{"compound": "Co2PI", "space_group": "P-6m2", "system": "at 5 GPa", "method": "SevenNet-0 (machine-learned potential)", "volume [Å³ per atom]": 16}
{"compound": "CaB12Si", "space_group": "P4/mmm", "method": "SevenNet-l3i5 (machine-learned potential)", "remark": "without LO-TO splitting", "highest zone-center phonon [cm⁻¹]": 1270}
{"compound": "MoW4CAs4", "space_group": "P3m1", "system": "biaxial ε_∥ = -0.75%, (11-20) plane", "method": "PET-MAD-S 1.6 (machine-learned potential)", "energy relative to the unstrained cell [meV/atom]": 2.187, "mean in-plane stress, positive in tension [GPa]": -3.026}
{"compound": "Zr3NbO8", "space_group": "R-3m", "method": "r2SCAN meta-GGA", "remark": "doubtful: it includes the strain energy of another functional's geometry", "formation energy [eV per atom]": -3.4}
{"compound": "CoCu3", "space_group": "P4/mmm", "method": "GGA-PBE", "density of states within about 0.2 eV of the Fermi level [states/eV per atom]": 0.884, "mean Fermi velocity [10⁵ m/s]": 3.053, "spin polarisation near the Fermi level [%]": -63.96, "largest spin moment on one atom [μB]": 1.570}
{"compound": "Al3Ga2As5", "space_group": "R3m", "system": "using the In2Al3As5 cell parameters", "method": "GGA-PBE", "remark": "doubtful: the gap is so narrow that the bands may be inverted", "electron effective mass [electron masses]": 0.02}
{"compound": "Zr2LaNaO6", "space_group": "P4/mmm", "method": "r2SCAN meta-GGA", "remark": "doubtful", "hole mass (harmonic mean over directions) [m_e]": 1.681}
{"compound": "AlLa2As3", "space_group": "P-6m2", "system": "1.5 GPa", "method": "GGA-PBE", "density of states within about 0.2 eV of the Fermi level [states/eV per atom]": 0.449}
{"compound": "HfMo3N4", "space_group": "P-3m1", "system": "-4.5% biaxial strain in the (0001) plane, other dimensions held", "method": "GGA-PBEsol", "density of states within about 0.2 eV of the Fermi level [states/eV per atom]": 0.321, "energy relative to the unstrained cell [meV/atom]": 111.0, "mean in-plane stress, positive in tension [GPa]": -42.89}
{"compound": "Co6MoW", "space_group": "P-6m2", "system": "biaxial ε_∥ = -1%, (0001) plane", "method": "EAM (force field)", "volume [Å³ per atom]": 12}
{"compound": "hexagonal diamond elemental silicon", "method": "GGA-PBEsol", "calculated band gap [eV]": 0.3, "expt.": "band gap 1.2 eV (4-layer polytype, optical transmission)"}
{"compound": "indium(II) telluride (InTe)", "space_group": "C2/m", "system": "using the InSe cell parameters", "method": "DFT-LDA", "remark": "without LO-TO splitting", "highest zone-center phonon [cm⁻¹]": 224}
{"compound": "Pt3P", "space_group": "I-4", "method": "r2SCAN meta-GGA", "density of states within about 0.4 eV of the Fermi level [states/eV per atom]": 0.510}
{"compound": "AgCs3O", "space_group": "P6_3/mmc", "system": "biaxial ε_∥ = -2%, (10-10) plane", "method": "GGA-PBEsol", "lattice constant c [Å]": 6.932, "density [g/cm³]": 4.649, "mean distance to the nearest neighbour [Å]": 2.996, "shortest distance from Cs to its first shell of neighbours [Å]": 2.769, "longest distance from Cs to its first shell of neighbours [Å]": 2.781, "strain normal to the (10-10) plane [%]": 0.833}
{"compound": "AlInScN3", "space_group": "Cm", "method": "GGA-PBEsol", "remark": "doubtful", "hole mass (harmonic mean over directions) [m_e]": 1.292}
{"compound": "GaInPAs", "space_group": "R3m", "system": "biaxial ε_∥ = -1%, (0001) plane", "method": "PET-OMat-S (machine-learned potential)", "energy relative to the unstrained cell [meV/atom]": 2.080, "mean in-plane stress, positive in tension [GPa]": -1.350}
{"compound": "ZrWS4", "space_group": "P-6m2", "system": "biaxial ε_∥ = +3%, (0001) plane", "method": "PBE+D3(BJ)", "volume [Å³ per atom]": 20}
{"compound": "FeCo2", "space_group": "P-6m2", "system": "+2.4% biaxial strain in the (0001) plane", "method": "PET-OMat-S (machine-learned potential)", "energy relative to the unstrained cell [meV/atom]": -0.739, "mean in-plane stress, positive in tension [GPa]": -0.655}
{"compound": "AlB3N4", "space_group": "Pmm2", "system": "1.5 GPa", "method": "PBE+D3(BJ)", "remark": "doubtful", "hole mass (harmonic mean over directions) [m_e]": 1.120}
{"compound": "Ni3PtFe3", "space_group": "R3m", "method": "PET-OMat-S (machine-learned potential)", "remark": "without LO-TO splitting", "highest zone-center phonon [cm⁻¹]": 303}
{"compound": "AlGaPSb", "space_group": "R3m", "method": "GGA-PBE", "elastic constant C13 [GPa]": 28.26, "elastic constant C33 [GPa]": 124.8, "elastic constant C44 [GPa]": 31.00}
{"compound": "BaCaMg4As4", "space_group": "P2/m", "system": "-2.4% biaxial strain in the (001) plane, other dimensions held", "method": "HSE06@PBE", "calculated smallest direct gap [eV]": 1.823}
{"compound": "MoSiC2", "space_group": "P3m1", "system": "4 GPa", "method": "r2SCAN meta-GGA", "volume [Å³ per atom]": 11}
{"compound": "ZnMg5O6", "space_group": "P31m", "method": "PET-MAD-S 1.6 (machine-learned potential)", "volume [Å³ per atom]": 12}
{"compound": "TiSiC2", "space_group": "P6_3mc", "system": "using the HfSiC2 cell parameters", "method": "r2SCAN meta-GGA", "electron effective mass [electron masses]": 0.51}
{"compound": "In3ScN4", "space_group": "Pm-3m", "system": "biaxial ε_∥ = -3%, (001) plane", "method": "GGA-PBE", "energy relative to the unstrained cell [meV/atom]": 22.30, "mean in-plane stress, positive in tension [GPa]": -9.945}
{"compound": "Al2GaP3", "space_group": "Imm2", "method": "r2SCAN meta-GGA", "calculated smallest direct gap [eV]": 2.226}
{"compound": "In2PAs", "space_group": "P-4m2", "system": "biaxial ε_∥ = +1%, (100) plane", "method": "DFT-LDA", "energy relative to the unstrained cell [meV/atom]": 1.872, "mean in-plane stress, positive in tension [GPa]": 1.153}
{"compound": "ZnTiIr2", "space_group": "Fm-3m", "method": "GGA-PBE", "remark": "doubtful", "density of states within about 0.2 eV of the Fermi level [states/eV per atom]": 0.107}
{"compound": "NbSiC2", "space_group": "P6_3mc", "method": "GGA-PBEsol", "remark": "doubtful: it includes the strain energy of another functional's geometry", "formation energy [eV per atom]": 0.1}
{"compound": "MgZnO2", "space_group": "P3m1", "system": "-3% uniaxial strain along [0001]", "method": "WC", "calculated band gap [eV]": 1.8, "expt.": "Mg0.5Zn0.5O (alloy): band gap 4.5 eV (film, metastable solid solution)"}
{"compound": "ice VIII (H2O)", "space_group": "I41/amd", "system": "-0.5% biaxial strain in the (001) plane", "method": "PBE+D3(BJ)", "lattice constant a [Å]": 4.676, "lattice constant c [Å]": 6.779, "density [g/cm³]": 1.614, "mean distance to the nearest neighbour [Å]": 0.991, "strain normal to the (001) plane [%]": 0.167, "expt.": "H2O (ice VIII, I41/amd): a = 4.8, c = 6.99 Å (110 K, metastable at atmospheric pressure), density 1.5 g/cm³ (98 K, high-pressure phase held at 1 atm, cell described as cubic)"}